Calculated properties

Formula, Space group, System, Theory, Result, measured
indium sulfide (InS), Pnnm, shear strain of +1.12% between the [010] and [100] directions, HSE06, calculated minimum vertical band gap 2.467 eV; median optical transition energy 5.058 eV, "unstrained InS (Pnnm): smallest direct gap 2.44 eV (single crystal, 300 K, optical measurements)"
monoclinic ZrO2, P21/c, +4.5% shear strain between [100] and [010], r²SCAN, calculated minimum vertical band gap 4.170 eV, "unstrained ZrO2 (monoclinic, P21/c): smallest direct gap 5.3 eV (electron energy loss spectroscopy)"
C₄H₁₂F₄O₂Te₂Ge₂, P-1, at 4.5 GPa, rev-vdW-DF2, calculated minimum vertical band gap 3.267 eV, -
Ge9Sn, I-4, -, HSE06, calculated minimum vertical band gap 0.533 eV, "Ge0.9Sn0.1 (alloy, Fd-3m): smallest direct gap 0.53 eV (film, 59 nm, 82 K, photovoltage spectroscopy)"
Ga₂BN₃, Imm2, at 10 GPa, HSE06, calculated minimum vertical band gap 4.386 eV; directional harmonic mean hole mass ⟨1/mh*⟩⁻¹ 0.510 m0, -
ScGe2BiTe5, P3m1, "-3% biaxial strain in the (0001) plane, other dimensions held", HSE06, calculated minimum vertical band gap 0.847 eV, -
C₄H₆N₄O₃S₂, P-1, -, r²SCAN+D4, calculated minimum vertical band gap 3.648 eV, -
lithium titanium niobium oxide (Li₂Ti₇Nb₆O₃₀), P3, "-4.5% strain along [1-100], no Poisson relaxation", SCAN+rVV10, calculated minimum vertical band gap 2.977 eV, -
yttrium scandium oxide (YSc₃O₆), R-3, -, HSE06, calculated minimum vertical band gap 5.951 eV, -
C₁₄H₁₂Br₄, P-1, at 1 GPa, LDA, calculated minimum vertical band gap 2.608 eV, -
aluminum telluride (AlTe), C2/m, -, r²SCAN, calculated minimum vertical band gap 1.983 eV, -
cadmium aluminum tin oxide (CdAl₂SnO₆), P-3m1, +2% (0001) biaxial strain, HSE06, calculated minimum vertical band gap 0.333 eV, -
wolframite InTaO₄, P2/c, +2% (010) biaxial strain, HSE06, calculated minimum vertical band gap 5.197 eV; median optical transition energy 9.402 eV, -
Fe₂As₂N₃Br₃, P1, in the unit cell of Fe₂P₂N₃Br₃, evGW0@r²SCAN, calculated minimum vertical band gap 1.923 eV, -
AlN, Fm-3m, -, r²SCANh, calculated minimum vertical band gap 7.417 eV, "AlN (F-43m): smallest direct gap 5.93 eV (film, spectroscopic ellipsometry)"
MgGa2O4, Pnma, -, GLLB-SC, calculated minimum vertical band gap 5.576 eV, -